Formula  Symmetry  Case  Functional  Remark  Result  experiment
TaTi2InB  P4/mmm  -  DFT-HSE06  -  volume per atom 16.1 Å3/atom  -
Ba$_{2}$ZrSnO$_{6}$  Fm-3m, cubic  -  DFT-HSE06  -  highest Gamma-point phonon wavenumber of the calculated cell 789.5 1/cm  -
NiPdAgIn  Pmmm, orthorhombic  -  DFT-r2SCAN  without LO-TO splitting  ω$_{max}$(Γ) 205 1/cm  -
lanthanum oxytelluride  I4/mmm, tetragonal  -  LAK  -  volume per atom 23.3 Å3/atom  volume 22.26 Å³/atom (diffraction)
CsKAsH  P3m1, trigonal  -  DFT-HSE06  -  calculated min. direct gap 1.700 eV  -
LuNiZn$_{4}$  P-6m2, hexagonal  -  DFT-PBEsol  -  mean density of states in a window of roughly ±0.2 eV centred on E$_{F}$ 0.486 states/eV per atom; G$_{VRH}$ 59.59 GPa; polycrystalline Young's modulus (Hill) 151.7 GPa; elastic stiffness c11 183.2 GPa; elastic stiffness c12 75.23 GPa; elastic stiffness c13 66.98 GPa  -
CsTiO$_{6}$Cl  P312, trigonal  under biaxial strain of +2.4% in the (0001) plane  DFT (LDA)  -  volume per atom 15.1 Å3/atom  -
W6IrNi  Pm-3  on the lattice of Nb6IrNi  DFT-HSE06  -  calculated band gap E$_{g}$ 0.00 eV  -
Ga$_{7}$N$_{3}$Sb$_{4}$  R3, rhombohedral  -  DFT-HSE06  -  calculated band gap E$_{g}$ 0.55 eV  -
WTa$_{2}$  P-1, triclinic  -  EAM (force field)  -  min. optical phonon freq. at Γ (imag. as negative) 78.60 1/cm  -
Hf$_{2}$TiSe$_{3}$Te$_{3}$  P3m1, trigonal  P = 2 GPa  TM  -  mean density of states in a window of roughly ±0.2 eV centred on E$_{F}$ 0.284 states/eV per atom  -
Cd2ZnS2Te  Imm2  -  MACE-MPA-0 (machine-learned potential)  -  volume per atom 27.3 Å3/atom  -
CaLa2Ga3  P4/mmm  +1.2% uniaxial strain along [001]  DFT-r2SCAN  -  min. optical phonon freq. at Γ (imag. as negative) 57.27 1/cm  -
Li$_{2}$CdSnBr$_{6}$  R3, rhombohedral  -  DFT-PBEsol  -  Debye temperature from elastic constants 165.4 K  -
Sr$_{2}$CuAuO$_{4}$  P4/mmm, tetragonal  -  MACE-MPA-0 (machine-learned potential)  -  elastic stiffness c44 7.43 GPa; Poisson's ratio (Voigt–Reuss–Hill average) 0.362; isotropic aggregate V$_{P}$ 3.975 km s⁻¹; transverse sound velocity v$_{t}$ of the polycrystalline aggregate 1.849 km s⁻¹; Debye temperature from elastic constants 247.6 K  -
Ba$_{2}$AlInO$_{5}$  Fmm2, orthorhombic  -  HLE16  -  average electronic part of the relative permittivity 3.469; n$_{avg}$ (long-wavelength limit, mean over directions) 1.863  -
La$_{3}$AuGa$_{2}$  P4/mmm, tetragonal  -  vdW-DF2  doubtful  mean density of states in a window of roughly ±0.2 eV centred on E$_{F}$ 1.116 states/eV per atom  -
Ta$_{2}$CrIr  P4/mmm, tetragonal  -  optB88-vdW  -  min. optical phonon freq. at Γ (imag. as negative) 102.9 1/cm  -
NiCuAl$_{2}$  P4/mmm, tetragonal  cell parameters taken from NiPtAl$_{2}$  DFT-PBEsol  -  net magnetization 0.00 μB per atom  -
MgZn$_{2}$S$_{3}$  P6$_{3}$mc, hexagonal  -  DFT-HSE06  -  calculated band gap E$_{g}$ 3.60 eV  -
Ag$_{3}$AuTeSe  R3, rhombohedral  -  M08-HX  -  calculated min. direct gap 4.107 eV  -
tetragonal barium dioxide  I4/mmm, tetragonal  under +2.4% shear between [001] and [110]  DFT-r2SCAN  -  total (electronic + ionic) dielectric constant 14.0  unstrained BaO2 (C11, I4/mmm): static permittivity 10.7 (at 2 MHz)
PbSn$_{4}$S$_{5}$  R-3m, rhombohedral  -  DFT (LDA)  doubtful: it includes the strain energy of another functional's geometry  formation energy -0.54 eV/atom  -
InAl$_{3}$N$_{3}$P  Amm2, orthorhombic  -  DFT-HSE06  -  min. optical phonon freq. at Γ (imag. as negative) 64.63 1/cm  -
ScZr$_{3}$Al$_{2}$  P-4m2, tetragonal  -  AM05  -  volume per atom 20.8 Å3/atom  -
In$_{2}$Al$_{2}$NP$_{3}$  Amm2, orthorhombic  -  DFT-PBEsol  -  min. optical phonon freq. at Γ (imag. as negative) 48.71 1/cm  -
LaTaAsO  P4/nmm, tetragonal  -  MACE-MPA-0 (machine-learned potential)  -  volume per atom 19.1 Å3/atom  -
Si$_{7}$C  Amm2, orthorhombic  -  GFN1-xTB (tight binding)  -  min. optical phonon freq. at Γ (imag. as negative) 69.94 1/cm  -
Sr$_{3}$AgPd$_{2}$Zn$_{3}$Ga$_{3}$  Cm, monoclinic  -  DFT (LDA)  doubtful: it includes the strain energy of another functional's geometry  ΔH$_{mix}$ relative to SrPdZnGa (R3m) and SrAgZnGa (R3m) 5.401 meV/atom  -
TaV$_{2}$N$_{3}$  P6$_{3}$mc, hexagonal  -  DFT-PBEsol  -  elastic stiffness c33 527.8 GPa; elastic stiffness c44 42.28 GPa; Poisson's ratio (Voigt–Reuss–Hill average) 0.385; isotropic aggregate V$_{P}$ 6.492 km s⁻¹; transverse sound velocity v$_{t}$ of the polycrystalline aggregate 2.810 km s⁻¹; Debye temperature from elastic constants 422.6 K  -
KCuAl$_{2}$Se$_{4}$  I-4, tetragonal  -  PET-MAD-S 1.6+D3(BJ) (machine-learned potential)  -  min. optical phonon freq. at Γ (imag. as negative) 50.35 1/cm  -
Ti2GeSi3  Pmm2  -  r²SCAN+SOC  -  volume per atom 14.5 Å3/atom  -